Simulation summary

Crystal; Symmetry; System; Method; Result; measured
orthorhombic SiO(OH)F; #19; -; r2SCAN+rVV10; "density 2.26 g/cm³; cohesive energy 5.27 eV/atom"; -
hexagonal LiCu₂Ga; #194; -; r2SCAN meta-GGA; net moment 0.0 μB/atom; -
cubic Lu₂PdAl; #225; -; r2SCAN meta-GGA; "ratio of the density of states at the Fermi level to its mean on the fuller side 0.81; mean density of states on the fuller side 0.69 per eV per atom"; -
trigonal DyAgS₂; #164; -; vdW-DF3-opt2; volume 21 Å³/atom; -
monoclinic NaCa₃TiO₅; #12; -; r2SCAN meta-GGA; "density 3.55 g/cm³; energy above competing phases 49 meV/atom; cohesive energy 5.59 eV/atom"; -
rhombohedral MnVO₂; #166; -; r2SCAN+U; net moment 0.0 μB/atom; -
hexagonal BiTeCl; #186; -; r2SCAN+D4; theoretical band gap 1.6 eV; band gap = 0.7 eV (polar hexagonal layered, optical spectroscopy)
orthorhombic RbCuCl₃; #62; -; r2SCAN meta-GGA; "spin polarisation of a current along its best direction 0.0 %; largest altermagnetic splitting 0.00 eV; mean altermagnetic splitting 0.000 eV; lead of the best altermagnetic order over the best other -1.6 meV per magnetic atom"; -
cubic Rb₂TlInF₆; #225; -; HSE06 hybrid DFT; theoretical band gap 5.1 eV; -
monoclinic LiGaI₄; #14; -; HSE06+D3; energy of formation -0.8 eV/atom; -
Li3V2O5; C2/m; -; r2SCAN meta-GGA; volume 8 Å³/atom; -
monoclinic NiCr₂S₄; #12; -; r2SCAN+rVV10; theoretical band gap 0.1 eV; -
monoclinic Pt₂ZnP; #4; ISPIN = 1; r2SCAN meta-GGA; energy of formation -0.5 eV/atom; -
rocksalt MnO; -; bands: r2scan; r2SCAN meta-GGA; "width W of the frontier d bands 4.89 eV; strongest hopping in the frontier d bands 0.292 eV; spread of the frontier d orbitals' levels 1.97 eV"; -
cubic HfIr; #198; -; r2SCAN meta-GGA; volume 18 Å³/atom; -
monoclinic CaCdSi₂O₆; #15; -; r2SCAN meta-GGA; electronic permittivity by r2SCAN 3.04; -
α-GeTe; R3m; -; r2SCAN+rVV10; "shear modulus 29 GPa; Young's modulus 68 GPa"; shear modulus = 23.4 GPa (ultrasonic pulse-echo time of flight), Young's modulus = 50.9 GPa (resonant ultrasound spectroscopy at room temperature)
YCuAsP; P4/nmm; -; r2SCAN meta-GGA; energy of formation -1.0 eV/atom; -
ScFe4Si2; Pnnm; -; DFT (PBE); energy of formation -0.5 eV/atom; -
tetragonal BaSr₄O₅; #87; -; HSEsol; "theoretical least direct gap 3.88 eV; density 5.42 g/cm³; energy above competing phases 19 meV/atom"; -
CsCoFeO4; C2; -; r2SCAN+U; density 4.06 g/cm³; -
orthorhombic BeH(NH₂); #24; -; r2SCAN meta-GGA; volume 7 Å³/atom; -
tetragonal Mg₂Ru₅Sn₃; #87; -; r2SCAN meta-GGA; "density 9.61 g/cm³; energy above competing phases 15 meV/atom; cohesive energy 4.61 eV/atom; states at Fermi level 0.88 per eV per atom"; -
tetragonal Li₃NiMn₂F₁₂; #109; -; HSE06 hybrid DFT; "largest atomic moment 3.28 μB; magnetisation 0.18 T; lead of parallel spins over the best other order -8 meV per magnetic atom"; -
orthorhombic LuPtAl₂; #63; -; DFT (PBEsol); "density 9.82 g/cm³; states at Fermi level 0.36 per eV per atom"; -
monoclinic TiSnF₈; #13; -; r2SCAN+rVV10; volume 13 Å³/atom; -
monoclinic Bi₂Se₃; #12; -; HSE06+D3; energy of formation -0.4 eV/atom; Bi2Se3 (R-3m): formation enthalpy = -139.6 kJ/mol, or -0.2894 eV/atom (powder, 298 K, EMF of concentration cells)
orthorhombic KNiCoSe₂; #21; -; r2SCAN meta-GGA; "largest atomic moment 2.12 μB; magnetisation 0.00 T; size of the spin polarisation at Fermi level 0.0 %; lead of parallel spins over the best other order -19 meV per magnetic atom"; -
orthorhombic BaAg₂P₄; #70; -; r2SCAN meta-GGA; bulk modulus 40 GPa; -
cubic BaHgBr₂; #225; -; HSE06 hybrid DFT; theoretical band gap 3.2 eV; -
orthorhombic AgIn; #62; -; r2SCAN meta-GGA; volume 21 Å³/atom; -
KFe2Cr2O7; P312; -; r2SCAN+U; density 3.96 g/cm³; -